Computed values

* ordered Cs0.5Rb0.5I4 [No. 7]: DFT-PBEsol (remark: doubtful: it includes the strain energy of another functional's geometry) formation energy -0.9 eV/atom
* MnP-type nickel monosilicide: AM05 volume 12 Å³/atom; vs experiment: volume = 12.10 Å³/atom (diffraction)
* In2AlAs3 [No. 119], -1.2% (110) biaxial strain: DFT-r2SCAN computed band gap 0.8 eV
* SnSi5Ge6 [C2]: DFT-PBEsol volume 22 Å³/atom
* GeBiInTe4, sheet: GLLB-SC (remark: doubtful) hole mass (harmonic mean over directions) 0.366 m_e
* YAl3N4 [No. 221]: DFT-r2SCAN computed smallest direct gap 2.185 eV
* KCuH2Te2 [No. 6]: DFT-PBE computed band gap 0.9 eV
* Pt2AgIn [No. 123]: DFT-PBEsol bulk modulus 186 GPa
* bismuth trisulfide, two-dimensional structure, uniaxial Δa/a_0 = +3%, with a the shortest lattice vector: DFT-PBE ionization energy 6.4 eV
* FeOCl-type zirconium chloronitride: vdW-DF2 mean electron effective mass 0.57 m_e
* 4H-metallic silver, initial structure: P63/mmc: DFT-r2SCAN (remark: doubtful) mean Fermi velocity 14.50 10⁵ m/s
* HfSiC2 [No. 25]: DFT (LDA) formation energy 0.4 eV/atom